First-principles data

Calculations on Rb2Cu3O4 (#166) with r²SCAN+rVV10 (remark: the magnetic order is undecided) yield a maximum magnetic moment on an individual atom of 0.57 Bohr magnetons, a magnetic polarization J of 0.24 T and a FM stabilisation energy against the most favourable competing order of 0.0 meV per magnetic atom.
Calculations on Li7CuO2(O2)4 (#12) with DFT-PBE yield a maximum magnetic moment on an individual atom of 0.34 Bohr magnetons, a magnetic polarization J of 0.00 T, a magnitude of the spin polarisation of the Fermi-level density of states of 0.0 % and a FM stabilisation energy against the most favourable competing order of 0.0 meV per magnetic atom.
Calculations on rhombohedral chromic sulfide with DFT (r2SCAN) (remark: the magnetic order is undecided) yield a maximum magnetic moment on an individual atom of 2.65 Bohr magnetons, a magnetic polarization J of 0.00 T and a FM stabilisation energy against the most favourable competing order of -18.8 meV per magnetic atom. Experimentally, Cr2S3 (R-3) has an ordered moment of 1.36 μB (β, for Cr, 4.2 K, Cr II site).
Calculations on Li2NiMn3O8 (#166) with DFT (r2SCAN) yield a maximum magnetic moment on an individual atom of 2.52 Bohr magnetons, a magnetic polarization J of 0.60 T and a FM stabilisation energy against the most favourable competing order of -42 meV per magnetic atom. Experimentally, LiNi0.5Mn1.5O4 (alloy, spinel) has a saturation moment per atom of 0.469 μB (4.2 K). Experimentally, LiNi0.5Mn1.5O4 (cation-ordered cubic spinel, P4332) has an ordered moment of 2.8 μB (for Mn, 5 K, neutron powder diffraction).
Calculations on CdMn4O5 (#87) with r²SCAN+U yield a maximum magnetic moment on an individual atom of 4.22 Bohr magnetons, a magnetic polarization J of 0.00 T and a FM stabilisation energy against the most favourable competing order of -46 meV per magnetic atom.
Calculations on AgZrCl7 (#2) with r²SCAN+rVV10 yield a maximum magnetic moment on an individual atom of 0.37 Bohr magnetons, a magnetic polarization J of 0.00 T and a FM stabilisation energy against the most favourable competing order of -15 meV per magnetic atom.
Calculations on Ba6Mo2Tc3O18 (R-3m) with r²SCAN+U (remark: the magnetic order is undecided) yield a maximum magnetic moment on an individual atom of 1.54 Bohr magnetons and a magnetic polarization J of 0.09 T.
With r²SCAN+U, we obtain for NaNiZr2F11 (#12) a maximum magnetic moment on an individual atom of 1.77 Bohr magnetons, a magnetic polarization J of 0.00 T and a FM stabilisation energy against the most favourable competing order of -1 meV per magnetic atom.
With DFT (r2SCAN), we obtain for LuFe2Ge2 (#139) a maximum magnetic moment on an individual atom of 2.74 Bohr magnetons, a magnetic polarization J of 0.76 T, a magnitude of the spin polarisation of the Fermi-level density of states of 4 % and a FM stabilisation energy against the most favourable competing order of 38 meV per magnetic atom.
Calculations on Rb3K3Fe2F12 (Ia-3d) with r²SCAN+U (remark: the magnetic order is undecided) yield a maximum magnetic moment on an individual atom of 4.11 Bohr magnetons and a magnetic polarization J of 0.30 T.
Calculations on FeCo3P4 (Pmc21) with DFT (r2SCAN) yield a maximum magnetic moment on an individual atom of 0.26 Bohr magnetons, a magnetic polarization J of 0.04 T, a magnitude of the spin polarisation of the Fermi-level density of states of 34 % and a FM stabilisation energy against the most favourable competing order of 11 meV per magnetic atom.
With DFT (r2SCAN), we obtain for Sr2CoH6 (Fm-3m) a maximum magnetic moment on an individual atom of 0.52 Bohr magnetons, a magnetic polarization J of 0.00 T, a magnitude of the spin polarisation of the Fermi-level density of states of 0.0 % and a FM stabilisation energy against the most favourable competing order of -32 meV per magnetic atom.